In experiments on unstrained GaN (P63mc), the highest zone-centre phonon is 692 cm⁻¹ (300 K, inelastic x-ray scattering).
Task: estimate the GFN1-xTB (tight binding) result for wurtzite gallium mononitride (P63mc) (-1% [1-100] uniaxial strain) (remark: without LO-TO splitting).
Answer: highest Γ-point phonon frequency 462 1/cm

Q: What does PBE give for cubic SrHfO3 (Pm-3m) (at 8 GPa) (remark: without LO-TO splitting)?
A: The highest Γ-point phonon frequency is 629 1/cm.

Q: What does PET-OMat-S (machine-learned potential) give for L1₂-ordered AgPt3 (+1.5% isotropic strain within the (110) plane) (remark: without LO-TO splitting)?
A: The highest Γ-point phonon frequency is 189 1/cm.

Q: What does PBEsol give for W2Zn3Mg3N8 (Pm) (remark: without LO-TO splitting)?
A: The highest Γ-point phonon frequency is 896 1/cm.

Task: estimate the RPBE result for AlGaSb2 (P-4m2) (-2% isotropic strain within the (001) plane) (remark: without LO-TO splitting).
Answer: highest Γ-point phonon frequency 322 1/cm

Task: estimate the PET-OMat-S (machine-learned potential) result for Mo4W2TaAl (R-3m) (remark: without LO-TO splitting).
Answer: highest Γ-point phonon frequency 308 1/cm

Q: What does MACE-MPA-0 (machine-learned potential) give for RuFe7 (Im-3m) (remark: without LO-TO splitting)?
A: The highest Γ-point phonon frequency is 255 1/cm.

Task: estimate the PBEsol result for β-Cu2BaS2 (+2% [100] uniaxial strain) (remark: without LO-TO splitting).
Answer: highest Γ-point phonon frequency 298 1/cm

Experimentally, unstrained LiCoO2 (rhombohedral layered, R-3m) has a highest zone-centre phonon of 595 cm⁻¹ (Raman spectroscopy).
Q: What does PBEsol give for HT-lithium cobalt dioxide (+3% [0001] uniaxial strain) (remark: without LO-TO splitting)?
A: The highest Γ-point phonon frequency is 578 1/cm.

Q: What does PET-OMat-S (machine-learned potential) give for indium(II) telluride-II (-3.6% (001) biaxial strain, out-of-plane dimension fixed) (remark: without LO-TO splitting)?
A: The highest Γ-point phonon frequency is 107 1/cm.

Task: estimate the GFN1-xTB (tight binding) result for Ge3Si (C2/m) (-1% biaxial strain in the (001) plane) (remark: without LO-TO splitting).
Answer: highest Γ-point phonon frequency 438 1/cm

Q: What does MACE-MPA-0 (machine-learned potential) give for TiZrTaV (Pmm2) (remark: without LO-TO splitting)?
A: The highest Γ-point phonon frequency is 174 1/cm.

Task: estimate the PET-OMat-S (machine-learned potential) result for Al3Pd2La (P6/mmm) (remark: without LO-TO splitting).
Answer: highest Γ-point phonon frequency 383 1/cm

Q: What does MACE-MPA-0+D3(BJ) (machine-learned potential) give for hexagonal InGaO3 (P63/mmc) (remark: without LO-TO splitting)?
A: The highest Γ-point phonon frequency is 632 1/cm.

Task: estimate the PBEsol result for Ge3CO8 (C2) (remark: without LO-TO splitting).
Answer: highest Γ-point phonon frequency 1066 1/cm

Q: What does PBEsol give for Zn2SSe (P3m1) (under 1.5 GPa pressure) (remark: without LO-TO splitting)?
A: The highest Γ-point phonon frequency is 311 1/cm.